Task: estimate the Boltzmann equation in PBEsol result for NaRhO2 [P63mc] (temperature: 300).
Answer: isotropic average of κph at T = 300 K from the Peierls-Boltzmann equation at the PBEsol level 26.16 W/(m·K)

Q: What does Boltzmann equation in PBEsol give for BeAuScS3 [P-3m1] (temperature: 300)?
A: The isotropic average of κph at T = 300 K from the Peierls-Boltzmann equation at the PBEsol level is 7.01 W/(m·K).

Q: What does Boltzmann equation in PBEsol give for ScGaSeS2 [Pmn21] (temperature: 300)?
A: The isotropic average of κph at T = 300 K from the Peierls-Boltzmann equation at the PBEsol level is 5.64 W/(m·K).

Q: What does Boltzmann equation in PBEsol give for BaAl2S4 [I422] (temperature: 300)?
A: The isotropic average of κph at T = 300 K from the Peierls-Boltzmann equation at the PBEsol level is 4.11 W/(m·K), the lattice thermal conductivity along the least conductive direction at 300 K (BTE, PBEsol) is 2.03 W/(m·K), the ratio of highest to lowest directional lattice thermal conductivity at 300 K from the Boltzmann transport equation with PBEsol is 4.07, the mean relative phonon linewidth at 300 K (BTE, PBEsol) is 1.8 % and the ratio of off-diagonal to total phonon thermal conductivity at 300 K in a PBEsol BTE calculation is 3 %.

Task: estimate the Boltzmann equation in PBEsol result for NaIrSeS [P3m1] (temperature: 300).
Answer: isotropic average of κph at T = 300 K from the Peierls-Boltzmann equation at the PBEsol level 10.75 W/(m·K)

Task: estimate the Boltzmann equation in PBEsol result for RbRhO2 [R-3m] (temperature: 300).
Answer: isotropic average of κph at T = 300 K from the Peierls-Boltzmann equation at the PBEsol level 24.99 W/(m·K)

Measurements on LaAlO3 (R-3c) find a thermal conductivity of 9 W/(m K) (295 K).
Q: What does Boltzmann equation in PBEsol give for LaAlO3 [Imma] (temperature: 300)?
A: The isotropic average of κph at T = 300 K from the Peierls-Boltzmann equation at the PBEsol level is 9.08 W/(m·K).

Task: estimate the Boltzmann equation in PBEsol result for Li2UO4 [C2/m] (temperature: 300).
Answer: isotropic average of κph at T = 300 K from the Peierls-Boltzmann equation at the PBEsol level 11.49 W/(m·K)

As measured, ZrO2 (P21/c) has a thermal conductivity of 7.1 W/(m K) (monoclinic, ceramic, 298 K, undoped).
Q: What does Boltzmann equation in PBEsol give for m-ZrO2 (temperature: 300)?
A: The isotropic average of κph at T = 300 K from the Peierls-Boltzmann equation at the PBEsol level is 10.11 W/(m·K).

Q: What does Boltzmann equation in PBEsol give for CsScO2 [Pna21] (temperature: 300)?
A: The isotropic average of κph at T = 300 K from the Peierls-Boltzmann equation at the PBEsol level is 1.17 W/(m·K), the lattice thermal conductivity along the least conductive direction at 300 K (BTE, PBEsol) is 1.09 W/(m·K), the ratio of highest to lowest directional lattice thermal conductivity at 300 K from the Boltzmann transport equation with PBEsol is 1.16, the mean relative phonon linewidth at 300 K (BTE, PBEsol) is 7.5 % and the ratio of off-diagonal to total phonon thermal conductivity at 300 K in a PBEsol BTE calculation is 41 %.

Task: estimate the Boltzmann equation in PBEsol result for ThNF [P4/nmm] (temperature: 300).
Answer: isotropic average of κph at T = 300 K from the Peierls-Boltzmann equation at the PBEsol level 7.21 W/(m·K)

Task: estimate the Boltzmann equation in PBEsol result for NaTa(BO3)2 [R-3] (temperature: 300).
Answer: isotropic average of κph at T = 300 K from the Peierls-Boltzmann equation at the PBEsol level 5.16 W/(m·K), lattice thermal conductivity along the least conductive direction at 300 K (BTE, PBEsol) 1.66 W/(m·K), ratio of highest to lowest directional lattice thermal conductivity at 300 K from the Boltzmann transport equation with PBEsol 4.16, mean relative phonon linewidth at 300 K (BTE, PBEsol) 2.7 % and ratio of off-diagonal to total phonon thermal conductivity at 300 K in a PBEsol BTE calculation 5 %

Task: estimate the Boltzmann equation in PBEsol result for SrS3 [P-421m].
Answer: isotropic average of κph at T = 300 K from the Peierls-Boltzmann equation at the PBEsol level 1.80 W/(m·K)

Q: What does Boltzmann equation in PBEsol give for RhBO3 [R-3c] (temperature: 300, grain: 20)?
A: The isotropic average of κph at T = 300 K from the Peierls-Boltzmann equation at the PBEsol level is 60.77 W/(m·K), the lattice thermal conductivity along the least conductive direction at 300 K (BTE, PBEsol) is 55.25 W/(m·K), the ratio of highest to lowest directional lattice thermal conductivity at 300 K from the Boltzmann transport equation with PBEsol is 1.15, the mean relative phonon linewidth at 300 K (BTE, PBEsol) is 0.5 %, the ratio of off-diagonal to total phonon thermal conductivity at 300 K in a PBEsol BTE calculation is 1 % and the κl,avg (300 K, grain size 20 nm, BTE/PBEsol) is 11.53 W/(m·K).

Q: What does Boltzmann equation in PBEsol give for α-Rh2O3?
A: The isotropic average of κph at T = 300 K from the Peierls-Boltzmann equation at the PBEsol level is 62.49 W/(m·K).

Q: What does Boltzmann equation in PBEsol give for Ba2CaWO6 [I4/m] (temperature: 300)?
A: The isotropic average of κph at T = 300 K from the Peierls-Boltzmann equation at the PBEsol level is 1.15 W/(m·K).